Computed values

## hexagonal zinc sulfide
r²SCAN results
volume per atom: 19.6 Å³/atom
measured: volume 19.81 Å³/atom (diffraction)

## SrPd₂GeP (space group I4mm), neutral P(Pd) defect, 25-atom cell
r2SCAN+SOC results
density of states N(E) averaged over approximately E_F ± 0.4 eV: 0.384 states/eV per atom

## potassium nickel selenide K₂Ni₃Se₄ (space group Fddd), (010) surface plane, 5.2 Å film
r²SCAN results
surface formation energy: 0.78 J m-2

## Ga3BN3P (space group P3m1), neutral Ga vacancy (site 3 of 3), 32-atom cell
GGA-PBEsol results
remark: doubtful: the moment doesn't fit the electron count, so bands are partly filled on this k-mesh
M_tot per cell: 2 μ_B
largest atomic spin magnetic moment: 0.422 μ_B